AuGa (Pnma) / DFT-LDA / shear modulus 31 GPa / Young's modulus 86 GPa
Mn₂InGe (I4mm, #107) / DFT (r2SCAN) / formation energy -0.04 eV/atom
V₂PtC (P6₃/mmc, #194) / r²SCAN+DMFT at 600 K with a fixed double counting, paramagnetic / paramagnet's gap by DMFT 0.0 eV / mass enhancement by DMFT 1.16 / instantaneous local moment by DMFT 1.759 μB / lasting local moment by DMFT 0.11 μB
zinc-blende GaP (F-43m) / hybrid DFT (HSE06) / calculated band gap 2.25 eV; vs expt.: band gap 2.35 eV (sphalerite, 298 K)
Ga₂Te₂S (Imm2, #44) / r²SCAN+rVV10 / net magnetic moment 0.00 μB/atom
Sc2TeS (R3m) / DFT (r2SCAN) / net magnetic moment 0.00 μB/atom
Zr₃Tc₂Zn (P4/mmm, #123) / derived from VASP (r²SCAN) and from the RPA on formation and cohesion (on r²SCAN's orbitals) / disagreement between the RPA's formation energy and the functional's 0.04 eV per atom
SrTcO₃ (Pnma, #62) / DFT (r2SCAN) / shear modulus 80 GPa / Young's modulus 210 GPa
indium(III) antimonide-I / r²SCAN+rVV10 / volume 34.6 Å³/atom; vs expt.: volume 34.12 Å³/atom (diffraction)
Bi₈Se₃ (R3̄m, #166) / HSE06+D3 / calculated band gap 0.00 eV
KSn₃As₃ (Pnma, #62) / r²SCAN+rVV10 / density 5.08 g/cm³ / energy above competing phases -30 meV/atom / cohesive energy 3.25 eV/atom
Dy₄NiHg (F4̄3m, #216) / DFT (r2SCAN) (remark: 4f moments left out) / net magnetic moment 0.00 μB/atom
V8Al3 (C2/m) / DFT (r2SCAN) / lowest optical vibration at Γ 38 cm⁻¹ / highest vibration at Γ, without the longitudinal shift 328 cm⁻¹
sigma-nickel diphosphate (P2₁/c, #14) / r²SCAN+DMFT at 600 K / magnetic ions' share of the states at the poorer edge of the gap by DMFT, taken as 0 if there is no gap or a wide band sets it 56 %
Y₂FeCo₂ (Immm, #71) / r²SCAN+DMFT at 600 K with a fixed double counting / magnetic ions' share of the states at the poorer edge of the gap by DMFT, taken as 0 if there is no gap or a wide band sets it 0.00 % / mean lasting moment of the Fe atoms by DMFT 1.85 μB
LaRhSb (Pnma) / DFT (r2SCAN) / volume 23.5 Å³/atom
NbV2C (Cmcm) / derived from ABINIT (r²SCAN) and from the RPA on formation and cohesion (on r²SCAN's orbitals) / excess of the RPA's formation energy over the functional's 0.007 eV per atom
CuBe₂GaSe₄ (I4̄2m, #121) / hybrid DFT (HSE06) / calculated band gap 2.78 eV
Ti₂Mn₃Si (P6₃/mmc, #194) / DFT (r2SCAN) / shear modulus 105 GPa / Young's modulus 237 GPa
Zr5Ge4 (Pnma) / DFT (r2SCAN) / bulk modulus 129 GPa
Hf₄CN₃ (P6₃/mmc, #194) / DFT (r2SCAN) / net magnetic moment 0.00 μB/atom
Sr₃B₂S₆ (C2/c, #15) / hybrid DFT (HSE06) / calculated band gap 3.29 eV
ErNiRu (Imma, #74) / DFT (r2SCAN) (remark: 4f levels left out) / calculated band gap 0.00 eV
Hf3NbCo8 (R3m) / DFT (r2SCAN) / net magnetic moment 0.77 μB/atom
Nb₂Cr₂C₃ (C2/m, #12) / DFT (PBEsol) / density 7.21 g/cm³ / energy above competing phases 12 meV/atom / states at Fermi level 0.53 per eV per atom
6H-strontium manganese trioxide / PBEsol+DMFT at 600 K, paramagnetic / largest instantaneous local moment along one axis by DMFT 3.12 μB / paramagnet's largest lasting local moment along one axis by DMFT 2.91 μB / paramagnet's gap by DMFT 1.8 eV; vs expt.: SrMnO3 (4H hexagonal perovskite, P63/mmc): band gap 2.5 eV (film, UV-Vis transmission)
ordered Sb₂Se₁.₅S₁.₅ (Pmc2₁, #26) / r²SCAN+rVV10 / bulk modulus 25 GPa
Mg₂Si₅N₈ (Cc, #9) / hybrid DFT (HSE06) / calculated band gap 4.69 eV
CaRh5P3 (Cmcm), (112) surface / DFT (r2SCAN) (remark: perhaps lowered by a distortion) / surface energy 1.40 J/m2
potassium nickel phosphate (KNiPO₄) (Pna2₁, #33) / r²SCAN+U / largest atomic moment 1.69 μB / magnetisation 0.00 T / lead of parallel spins over the best other order -6 meV per magnetic atom
FeCo₃Ni₃ (P6₃/m, #176) / DFT (r2SCAN) / density 9.05 g/cm³ / energy above competing phases 30 meV/atom / cohesive energy 4.74 eV/atom / states at Fermi level 0.58 per eV per atom
stannite-type Cu₂ZnSiTe₄, (103) surface / DFT (r2SCAN) / surface energy 0.44 J/m2